monoclinic Pd<sub>5</sub>Sn(100) [C2/m], 8.3 Å thick layer; HSE06; calculated bandgap 0.0 eV
tetragonal LaYAgZn(110) [P4mm], 5.1 Å thick layer; HSE06; calculated bandgap 0.0 eV
monoclinic Sr<sub>4</sub>SbBr<sub>5</sub>(100) [C2/m], 9.2 Å thick layer; r2SCAN; calculated bandgap 1.9 eV
monoclinic Sc<sub>6</sub>SeS<sub>5</sub>(010) [C2/m], 5.5 Å thick layer; HSE06; calculated bandgap 0.0 eV
Nb5WMo4 [P4/mmm], (101) surface, 9.4 Å film; HSE06; calculated bandgap 0.0 eV
monoclinic Pt<sub>3</sub>PdCoNiSi<sub>6</sub> [Pm]; HSE06; calculated bandgap 0.0 eV
Sc<sub>2</sub>RuIr, (110) surface slab, thickness of about 9 Å, with substitution of the outermost Ir by Ag; PBEsol; calculated bandgap 0.0 eV
trigonal BaPdSbO6 [P312, no. 149]; HSE06; calculated bandgap 0.0 eV
Ag2RhBr6 [P-31m], sheet, 2 layers; r²SCAN+rVV10; calculated bandgap 0.0 eV
rhombohedral RhCu<sub>5</sub>(10-10) [R32], 7.6 Å thick layer; HSE06; calculated bandgap 0.0 eV
trigonal Mg<sub>2</sub>HgZnS<sub>4</sub> [P3m1]; PBEsol+D3(BJ); calculated bandgap 1.3 eV
monoclinic Ta<sub>2</sub>Nb<sub>9</sub>(001) [C2/m], 18.6 Å thick layer; vdW-DF2; calculated bandgap 0.0 eV
BeCd3Te4 [I-42m], (100) surface, 12.5 Å film; HSEsol; calculated bandgap 1.4 eV
tetragonal BaSr<sub>2</sub>Zn(110) [P4mm], 8.5 Å thick layer; r²SCAN+SOC; calculated bandgap 0.0 eV
rhombohedral TiTe<sub>2</sub> [R-3m], isolated sheet, 1-layer slab; mBEEF; calculated bandgap 0.0 eV; vs expt.: bulk TiTe2 (P-3m1): band gap = 0 eV (metallic, no gap)
tetragonal USbSe [P4/nmm]; LDA; calculated bandgap 0.0 eV
Ru2CuAl3 [Cmmm], (010) surface, 18.7 Å film; r2SCAN; calculated bandgap 0.0 eV
tetragonal CuAuSn(100) [I4/mmm], 6.1 Å thick layer; r²SCAN+SOC; calculated bandgap 0.0 eV
tetragonal SrMg<sub>4</sub>Ag<sub>2</sub>(001) [P4<sub>2</sub>/mnm], 6.8 Å thick layer; r2SCAN; calculated bandgap 0.0 eV
tetragonal Ca<sub>2</sub>AuGa(110) [P4/mmm], 5.0 Å thick layer; HSE06; calculated bandgap 0.0 eV
TlF, (010) surface slab, thickness of about 9 Å, with substitution of the outermost Tl by In; HSEsol; calculated bandgap 2.9 eV
rhombohedral KRuO<sub>3</sub>(10-11) [R-3m], 8.9 Å thick layer; HSE06 (remark: doubtful); calculated bandgap 0.6 eV
orthorhombic Sc<sub>8</sub>Te<sub>3</sub>Se [Amm2]; HSE06; calculated bandgap 0.0 eV
monoclinic Al<sub>2</sub>O<sub>3</sub>(010) [C2/c], 11.5 Å thick layer; r2SCAN; calculated bandgap 4.3 eV; vs expt.: bulk Al2O3 (R-3c): band gap = 8.8 eV
Ba8Ca [I4/mmm], (100) surface, 12.8 Å film; HSE12s; calculated bandgap 0.0 eV
tetragonal RbLi2F3 [I4/mmm, no. 139], (100) slab, 7.7 Å film; HISS; calculated bandgap 8.5 eV
ScSe2 [C2/m], (001) surface, 5.2 Å film; r2SCAN; calculated bandgap 1.4 eV
monoclinic Sc<sub>5</sub>MoN<sub>6</sub> [C2/m]; r2SCAN; calculated bandgap 0.0 eV
orthorhombic Mg<sub>2</sub>Zn<sub>3</sub>Ga<sub>4</sub>(110) [Fmmm], 8.8 Å thick layer; PBEsol; calculated bandgap 0.0 eV
LaPd2Ga [R-3m], (11-20) surface, 13.1 Å film; HISS; calculated bandgap 0.0 eV
rhombohedral TaVMo<sub>2</sub>O<sub>11</sub> [R3m], isolated sheet, 1-layer slab; HSE03; calculated bandgap 2.4 eV
tetragonal Ti<sub>3</sub>WCo<sub>2</sub> [P4/mmm]; HSEsol; calculated bandgap 0.0 eV